First-principles data

At the TPSS level, 3C-silicon carbide (F-43m) shows a formation energy of -0.37 eV/atom. In experiments on it, the formation enthalpy is -65.3 kJ/mol (β, cubic, 298 K).
At the PBE level, orthorhombic ordered Ba0.5Sr0.5Hf0.5Ti0.5O3 (Pmm2) shows a formation energy of -3.19 eV/atom.
According to LAK, trigonal Ge2SbGaSe5 (P3m1) (remark: doubtful: it includes the strain energy of another functional's geometry) has a formation energy of -0.16 eV/atom.
At the GFN1-xTB (tight binding) level, orthorhombic ordered AlP0.5As0.5 (Pmn21) (+1.6% equibiaxial strain in (001), other strain components zero) shows an energy relative to the unstrained cell of 5.454 meV/atom and a mean in-plane stress, positive in tension of 2.456 GPa.
According to PBE, tetragonal PrPd2Sb2 (I4/mmm) (remark: doubtful) has a density of states within about 0.2 eV of the Fermi level of 1.842 states/eV per atom.
At the PBE level, rhombohedral ordered Na0.5Li0.5Ta0.5Nb0.5O3 (R3) (biaxial ε_∥ = -2.4%, (0001) plane) shows a lattice constant a of 5.259 Å, a lattice constant c of 14.16 Å, a density of 5.872 g/cm³, a mean distance to the nearest neighbour of 1.960 Å, a shortest distance from Li to its first shell of neighbours of 2.130 Å and a strain normal to the (0001) plane of 1.574 %.
At the PBE level, hexagonal YH2Cl (P6/mmm) shows an electron effective mass of 0.66 m_e.
At the revPBE+D3(BJ) level, hexagonal ordered InGa0.5Al0.5O3 (P-6m2) (remark: doubtful) shows a hole mass (harmonic mean over directions) of 2.012 m_e.
According to TASK, AlGaN2 (P3m1) has a hole mass (harmonic mean over directions) of 0.766 m_e.
At the r2SCAN level, rhombohedral TiBiFe2O6 (R3) ([0001] axis strained uniaxially by -2.25%) (remark: not the ground state) shows a magnetic moment of 0.90 μB/atom.
At the PBEsol level, AgZnN (P63/mmc) shows a density of states within about 0.2 eV of the Fermi level of 0.119 states/eV per atom.
According to PET-OMat-S (machine-learned potential), Ruddlesden-Popper barium orthoplumbate (I4/mmm) (under 20 GPa) (remark: without LO-TO splitting) has a highest zone-center phonon of 738 cm-1.
At the PBEsol level, monoclinic Fe3NiB4 (Cm) ([100] axis strained uniaxially by +1%) shows a calculated band gap of 0.00 eV.
According to LDA, Hf2W (Cmmm) has a density of states within about 0.2 eV of the Fermi level of 1.256 states/eV per atom.
At the r2SCAN+rVV10 level, an ultrathin sheet of germanium monosulfide (using the GeSe cell parameters) shows a calculated smallest direct gap of 1.785 eV.
At the PBEsol level, 2H-Si0.5Ge0.5 (biaxial ε_∥ = +1.6%, (10-10) plane) shows an energy relative to the unstrained cell of 6.288 meV/atom and a mean in-plane stress, positive in tension of 2.880 GPa.
According to HSE06, a sheet of CdCl2 (+1.6% biaxial strain in its plane) has a calculated smallest direct gap of 5.213 eV.
At the HSE06@PBE level, MgZn3O4 (P3m1) (+2% biaxial strain in the (0001) plane, other dimensions held) shows a calculated smallest direct gap of 2.898 eV. Measurements on MgZn3O4 (alloy, P63mc) find a band gap of 3.83 eV (film, optical absorption).
According to PBE, 2H delafossite InCuO2 (under 3 GPa) has a lattice constant a of 3.310 Å, a lattice constant c of 11.69 Å, a density of 6.300 g/cm³, a mean distance to the nearest neighbour of 1.937 Å and a mean distance from the In site to its 6 nearest neighbours of 2.189 Å.
According to PBE+U, orthorhombic EuZnCl4 (Pnna) has a magnetic moment of 1.17 μB/atom.
At the PBEsol level, hexagonal Na6CSe (P-6m2) (using the Na6CTe cell parameters) shows a mean distance to the nearest neighbour of 2.746 Å and a mean distance from the Se site to its 11 nearest neighbours of 3.295 Å.
At the PET-OMat-S (machine-learned potential) level, trigonal TaSiC2 (P3m1) shows a formation energy of 0.00 eV/atom.
According to HSE06@PBE, WO2 (P63/mmc) has a calculated band gap of 1.84 eV.
According to r2SCAN, orthorhombic ZnSnPBi (Pmm2) has a volume of 28.2 Å³/atom.